Q: What does HSE06 give for NbCoPb (No. 216)?
A: The calculated minimum direct band gap is 1.57 eV.

Task: estimate the r²SCANh result for LaHgGaTiO6 (Pc).
Answer: calculated minimum direct band gap 2.93 eV, calculated E_g^SOC 2.91 eV, density ρ 7.96 g/cm3 and signed distance to the hull of all other phases (positive above) 69 meV/atom

Task: estimate the HSE06 result for Ag2ZnGeTe4 (No. 121).
Answer: calculated minimum direct band gap 0.34 eV

Q: What does HSE06 give for wolframite InTaO4 (P2/c)?
A: The calculated minimum direct band gap is 5.50 eV and the calculated E_g^SOC is 5.32 eV.

Q: What does HSE06 give for Os4Te3Se5 (No. 146)?
A: The calculated minimum direct band gap is 0.67 eV.

Task: estimate the HSE06 result for stannite Cu2HgSiTe4 (I-42m).
Answer: calculated minimum direct band gap 0.88 eV

Task: estimate the HSE06 result for YOI (No. 62).
Answer: calculated minimum direct band gap 4.46 eV and calculated E_g^SOC 4.16 eV

Q: What does HSE06 give for Mg4CdSb10 (No. 80)?
A: The calculated minimum direct band gap is 1.39 eV.

Task: estimate the HSE06 result for Al2SbAs (No. 122).
Answer: calculated minimum direct band gap 1.84 eV, density ρ 4.01 g/cm3 and signed distance to the hull of all other phases (positive above) 19 meV/atom

Task: estimate the HSE06 result for RbBa2Zr2N4F (No. 139).
Answer: calculated minimum direct band gap 2.18 eV

Task: estimate the HSE06 result for Tl2BaSnTe4 (No. 114).
Answer: calculated minimum direct band gap 1.10 eV and calculated E_g^SOC 0.65 eV

Q: What does r²SCAN0 give for CsYHf2O6 (P-31m)?
A: The calculated minimum direct band gap is 7.03 eV, the density ρ is 5.56 g/cm3 and the signed distance to the hull of all other phases (positive above) is 113 meV/atom.

Q: What does r²SCAN+U give for HoRhO3 (P21/m) (remark: 4f levels left out)?
A: The calculated minimum direct band gap is 1.79 eV.

Task: estimate the HSE06 result for K2TlSb (No. 225).
Answer: calculated minimum direct band gap 1.19 eV

Q: What does HSE06 give for La2MoO6 (I41/acd)?
A: The calculated minimum direct band gap is 4.39 eV, the calculated E_g^SOC is 4.27 eV, the density ρ is 5.78 g/cm3 and the signed distance to the hull of all other phases (positive above) is -58 meV/atom.
Experimentally, it has an optical gap of 3.65 eV (at an unstated temperature, by reflection spectroscopy, on a powder).

Q: What does HSE06 give for HgCdSb2 (No. 19)?
A: The calculated minimum direct band gap is 0.64 eV.

Task: estimate the HSE06 result for MgHg2ZnSe4 (No. 121).
Answer: calculated minimum direct band gap 1.23 eV

Task: estimate the HSE06 result for Mg2FeH6 (No. 225).
Answer: calculated minimum direct band gap 4.26 eV

Task: estimate the HSE06 result for chlorargyrite (AgCl).
Answer: calculated minimum direct band gap 4.53 eV
Experiment gives it a smallest direct gap of 5.15 eV (single crystal, direct transition at zone centre).

Q: What does HSE06 give for Rb6In23Sb17 (No. 143)?
A: The calculated minimum direct band gap is 0.32 eV.

Q: What does r2SCAN give for ZnBe4Te5 (No. 82)?
A: The calculated minimum direct band gap is 2.94 eV.

Task: estimate the HSE06 result for alpha-PbO2-type SnO2 (Pbcn).
Answer: calculated minimum direct band gap 3.13 eV
In experiments on SnO2 (Pbcn), the band gap is 3.74 eV (film, optical transmission).

Q: What does HSE06 give for Rb10Cu2Cd3Sn3Sb2 (No. 63)?
A: The calculated minimum direct band gap is 0.69 eV and the calculated E_g^SOC is 0.69 eV.

Task: estimate the r²SCAN+U result for Cu2Si2O5 (No. 139).
Answer: calculated minimum direct band gap 3.12 eV

Q: What does HSE06 give for BaMgBiH (No. 129)?
A: The calculated minimum direct band gap is 1.57 eV.

Task: estimate the r²SCAN+rVV10 result for Pt4Hf3S14 (P-3).
Answer: calculated minimum direct band gap 1.29 eV

Q: What does r²SCANh give for CeBi6O12 (No. 1)?
A: The calculated minimum direct band gap is 2.34 eV, the calculated E_g^SOC is 2.18 eV, the density ρ is 8.90 g/cm3 and the signed distance to the hull of all other phases (positive above) is 40 meV/atom.

Q: What does HSE06 give for LaYTi2O5S2 (I4mm)?
A: The calculated minimum direct band gap is 1.93 eV and the calculated E_g^SOC is 1.86 eV.

Q: What does HSE06 give for Si7Se12S2 (Ibam)?
A: The calculated minimum direct band gap is 3.38 eV, the density ρ is 2.72 g/cm3 and the signed distance to the hull of all other phases (positive above) is 1 meV/atom.

Task: estimate the r²SCAN+U result for Ag2BiNi2V2O8(AsO4) (No. 142).
Answer: calculated minimum direct band gap 2.40 eV

Q: What does r2SCAN give for FePtSb6 (C2/m)?
A: The calculated minimum direct band gap is 0.23 eV.

Task: estimate the HSE06 result for Cu2ZnSnSeS3 (No. 1).
Answer: calculated minimum direct band gap 1.29 eV, calculated E_g^SOC 1.28 eV, density ρ 4.81 g/cm3 and signed distance to the hull of all other phases (positive above) 4 meV/atom